Formula & Space group & Case & Functional & Result & experiment \\
\hline
BaLa$_{2}$O$_{2}$F$_{4}$ & I4/mmm & - & r2SCAN meta-GGA & formation energy from the elements -4.15 eV/atom & - \\
Li$_{2}$YScC$_{2}$ & P-4m2 & - & HSE06 hybrid DFT & calculated bandgap 1.10 eV & - \\
ScNbN$_{2}$ & P2$_{1}$/m & spin-unpolarized & r2SCAN meta-GGA & volume per atom 10.9 Å3/atom & - \\
TlSc2InTe3Se & R3m & - & r2SCAN meta-GGA & rigidity modulus 24 GPa; Young's modulus E 59 GPa & - \\
indium monosulfide (InS) & Cmce & - & DD-RSH-CAM with spin-orbit coupling & calculated bandgap 1.19 eV & InS (orthorhombic, Pnnm): band gap = 2.11 eV (single crystal, 10 K, optical absorption) \\
AuBi2 & P-3m1 & (01-11) surface & r2SCAN+rVV10 & surface energy γ 0.50 J/m2 & - \\
Ca2LuSnN & P4/mmm & - & r2SCAN+rVV10 & rigidity modulus 66 GPa; Young's modulus E 155 GPa & - \\
GaAlGe$_{2}$Si$_{4}$Te$_{2}$ & R3m & - & r2SCANh & calculated smallest direct band-gap energy E$_{g}$,dir 1.62 eV; density 4.05 g/cm^3; energy above the convex hull of competing phases 29 meV/atom & - \\
Ti$_{3}$Nb$_{9}$AlSb$_{3}$ & R3 & - & linear response in r2SCAN & λ$_{ep}$ (r2SCAN) 1.23 & - \\
Ti$_{2}$Pt$_{9}$Sn & P-3m1 & - & r2SCAN meta-GGA & formation energy from the elements -0.74 eV/atom & - \\
HgIn$_{4}$P$_{4}$S & R3m & - & DD-r2SCANH with spin-orbit coupling & excess of the smallest direct bandgap over the fundamental bandgap at the DD-r2SCANH level 0.00 eV & - \\
magnesium iodide (MgI$_{2}$) & Ibam & - & HSE06+D3 & formation energy from the elements -1.10 eV/atom & MgI2 (P-3m1): formation enthalpy = -364 kJ/mol (298 K) \\